Computed values

Compound & Space group & Method & Result & measured \\
\hline
palladium dioxide & No. 164 & r²SCAN & shear modulus G 41 GPa; modulus of elasticity 101 GPa & - \\
MnSi6C5N2 & Cmc21 & r²SCAN & maximum atomic magnetic moment μ_max 3.78 μ_B; magnetisation μ_0M 0.00 T; FM stabilisation energy against the most favourable competing order -337 meV per magnetic atom & - \\
lithium metavanadate & No. 161 & DD-RSH-CAM & calculated bandgap energy 4.68 eV & LiVO3 (C2/c): band gap = 3.1 eV (powder, 295 K, diffuse reflectance) \\
GaSO3Cl2F & P-1 & r2SCAN+rVV10 & heat of formation -1.54 eV atom⁻¹ & - \\